{"compound": "Ag3GeS4", "space_group": "Pmn21", "method": "DFT (PBEsol)", "E_form [eV per atom]": -0.17}
{"compound": "YP₅", "space_group": "P2₁/m", "method": "hybrid DFT (HSE06)", "mean atomic volume [Å³/atom]": 20.1}
{"compound": "Ba₃Au₄In₂", "space_group": "C2/m", "system": "-2.4% uniaxial strain along [010]", "method": "DFT (PBEsol)", "mean atomic volume [Å³/atom]": 28.2}
{"compound": "CuO", "space_group": "P4₂/mmc", "system": "+0.75% biaxial strain in the (110) plane", "experiment": "unstrained CuO (C2/c): volume = 10.13 Å³/atom (diffraction)", "method": "optB86b-vdW", "mean atomic volume [Å³/atom]": 11.0}
{"compound": "GdScCu4", "space_group": "P21/m", "method": "hybrid DFT (HSE06)", "density of states within about 0.4 eV of the Fermi energy [states/eV per atom]": 0.526, "near-E_F spin polarization [%]": 2.66, "maximum local spin moment [μ_B]": 7.185}
{"compound": "Sn₄SSe₂Te", "space_group": "I-4m2", "method": "PET-MAD-S 1.6 (machine-learned potential)", "lowest zone-center optical phonon frequency (negative if imaginary) [cm-1]": -119.2}
{"compound": "GeSb2Te4", "system": "sheet", "method": "DFT (LDA)", "remark": "doubtful", "E_vac − E_CBM [eV]": 4.90}
{"compound": "MgHg₂ZnTe₄", "space_group": "R3m", "method": "DFT (r2SCAN)", "mean atomic volume [Å³/atom]": 26.8}
{"compound": "MnPtCu₂", "space_group": "P4/mmm", "system": "at 7.5 GPa", "method": "PBEsol+SOC", "density of states within about 0.2 eV of the Fermi energy [states/eV per atom]": 0.383, "maximum local spin moment [μ_B]": 3.731, "maximum on-site orbital magnetic moment (absolute value) [μ_B]": 0.041}
{"compound": "Ca2NiZn2", "space_group": "Immm", "method": "PET-OMat-S (machine-learned potential)", "mean atomic volume [Å³/atom]": 21.6}
{"compound": "V₃Mo₂Cr₄", "space_group": "P-3m1", "system": "+1.5% shear strain between [1-100] and [11-20]", "method": "DFT (PBEsol)", "density of states within about 0.2 eV of the Fermi energy [states/eV per atom]": 0.562, "elastic strain energy [meV atom⁻¹]": 0.824, "τ_shear [GPa]": 1.398}
{"compound": "Li₂AgAsI₆", "space_group": "R-3", "system": "at 6 GPa", "method": "DFT (r2SCAN)", "remark": "doubtful", "electron effective mass [mₑ]": 0.41}